| formula | symmetry | system | observed | method | result |
|---|---|---|---|---|---|
| Fe$_2$SrP$_4$O$_{14}$ | P-1, #2 | ferromagnetic order | - | HSEsol | largest single-site spin moment (m$_{max}$) 4.305 μ_B |
| Cr$_2$CuAgO$_4$ | C2/m, #12 | - | - | PBE+rVV10L+U | largest single-site spin moment (m$_{max}$) 2.918 μ_B |
| Cr$_2$InBiO$_6$ | R3, #146 | - | - | PBE+U | largest single-site spin moment (m$_{max}$) 2.940 μ_B |
| copper chromium disulfide (CuCrS$_2$) | P-3m1, #164 | - | CuCrS2 (R3m): ordered moment = 2.37 μB (for Cr, by neutron diffraction) | r²SCAN | largest single-site spin moment (m$_{max}$) 2.798 μ_B |
| NiAs-type CrSb | P63/mmc | spins alternating (0001) planes | CrSb (P63/mmc): ordered moment = 2.7 μB (for Cr, 298 K, neutron diffraction) | PBEsol | largest single-site spin moment (m$_{max}$) 2.597 μ_B; ħω_p (directional average) 2.464 eV; free-carrier plasma energy in the ab plane 2.588 eV; intraband plasma frequency ω$_p$ (E ∥ c) 2.194 eV; directionally averaged resistivity–mean free path product 33.18 10⁻¹⁶ Ω m²; ρλ perpendicular to the c-axis 30.45 10⁻¹⁶ Ω m² |
| ScFeO$_3$ | R32, #155 | lattice fixed to that of FeGaO$_3$ | unstrained ScFeO3 (R3c): ordered moment = 3.71 μB (for Fe, 5 K, neutron powder diffraction) | r²SCAN | largest single-site spin moment (m$_{max}$) 3.716 μ_B |
| VSn4S9Se | P3m1 | - | - | HSE03 | largest single-site spin moment (m$_{max}$) 1.696 μ_B |
| Mn$_3$Na$_2$O$_4$ | C2/c, #15 | - | - | PBE+U | largest single-site spin moment (m$_{max}$) 4.530 μ_B |
| CsMnTlO3 | Cmcm | - | - | PBE+U | largest single-site spin moment (m$_{max}$) 2.990 μ_B |
| iron monosilicide (FeSi) | F-43m, #216 | - | - | HSE06 | largest single-site spin moment (m$_{max}$) 2.705 μ_B |
| Ni$_3$CrZn$_2$O$_8$ | R-3m, #166 | - | - | r²SCAN | largest single-site spin moment (m$_{max}$) 2.570 μ_B |
| GaIn$_5$Pt$_3$Gd | Pmmn, #59 | - | - | PBE+U | largest single-site spin moment (m$_{max}$) 6.940 μ_B |